DFT results

* zinc chromium sulfide Zn$_{2}$CrS$_{4}$ in P1: BEEF-vdW (remark: not the ground state; doubtful: so small a gap may close between the k-points) calculated E$_{g}$ 0.05 eV
* Sr2AgAuO4 in C2/m: MS2 calculated E$_{g}$ 1.69 eV
* Au$_{2}$AgCu$_{2}$Zn$_{2}$ intermetallic in C2/m: HSE06 hybrid DFT calculated E$_{g}$ 0.00 eV
* AlIn$_{4}$N$_{4}$As in R3m, uniaxially strained by +2.4% along [0001], zero transverse strain: HSE06 hybrid DFT calculated E$_{g}$ 0.00 eV
* palladium vanadium germanide PdV$_{7}$Ge$_{4}$ in P-3m1: HISS calculated E$_{g}$ 0.00 eV
* RuAsS in P2$_{1}$, using the RuAsSe cell parameters: HSE06 hybrid DFT calculated E$_{g}$ 1.85 eV; vs experiment: unstrained RuAsS (arsenopyrite type, P21/c): optical gap = 1.2 eV (298 K, approximate, diffuse reflectance)
* IrSbP in P21/c, +1.6% biaxial strain in the (001) plane: HSE06 hybrid DFT calculated E$_{g}$ 1.47 eV
* ordered ZrAuAl$_{0.25}$Ga$_{0.75}$ in P-43m, +1% strain applied along the [001] axis: HSE06 hybrid DFT calculated E$_{g}$ 0.94 eV
* C$_{7}$H$_{3}$ClN$_{2}$O$_{2}$ in P-1: GW (G0W0 from HSE06) calculated E$_{g}$ 6.07 eV
* CuSiPS in R3m, using the CuSiAsS cell parameters: PBE0 calculated E$_{g}$ 1.73 eV
* C$_{8}$H$_{6}$N$_{2}$O$_{2}$Se$_{4}$ in P-1, using the C$_{8}$H$_{6}$N$_{2}$O$_{2}$S$_{4}$ cell parameters: EV93 calculated E$_{g}$ 0.61 eV
* TaBi$_{2}$ intermetallic in Pnma: BEEF-vdW calculated E$_{g}$ 0.00 eV
* ordered In$_{0.25}$Al$_{0.75}$P in P-4m2: GW (G0W0 from PBE) calculated E$_{g}$ 2.20 eV
* Ag4InSn2Sb in Pmm2: r2SCAN+rVV10 calculated E$_{g}$ 0.00 eV
* N in P-1, at 1 GPa: HSE06+D3(BJ) calculated E$_{g}$ 8.52 eV; vs experiment: N2 (Pa-3): optical gap = 8.5 eV (film, 6 K, VUV absorption)
* C$_{4}$HN$_{5}$ in P2$_{1}$/c, (010)-plane biaxial strain: +2.4%: vdW-DF-cx calculated E$_{g}$ 4.10 eV
* BaSeI in Immm: HSE06 hybrid DFT calculated E$_{g}$ 3.18 eV
* YLaAl$_{4}$ intermetallic in F-43m: HSE06 hybrid DFT calculated E$_{g}$ 0.00 eV
* InGeTe$_{3}$ in P-31m: N12-SX calculated E$_{g}$ 1.02 eV
* CaZn intermetallic in Pm-3m: HSE12s calculated E$_{g}$ 0.00 eV
* lead cadmium sulfide PbCd$_{5}$S$_{6}$ in P3m1: HSE06 hybrid DFT calculated E$_{g}$ 2.13 eV
* MoWY$_{2}$Si$_{2}$C in Cm, -1% strain applied along the [001] axis: HSE06 hybrid DFT calculated E$_{g}$ 0.00 eV
* ordered KGeBr$_{2}$I$_{0.5}$Cl$_{0.5}$ in Pm: mTASK calculated E$_{g}$ 3.53 eV
* In2AlGaS4 in C2, C2 order with 33% unlike pairs: HSE06 hybrid DFT calculated E$_{g}$ 1.16 eV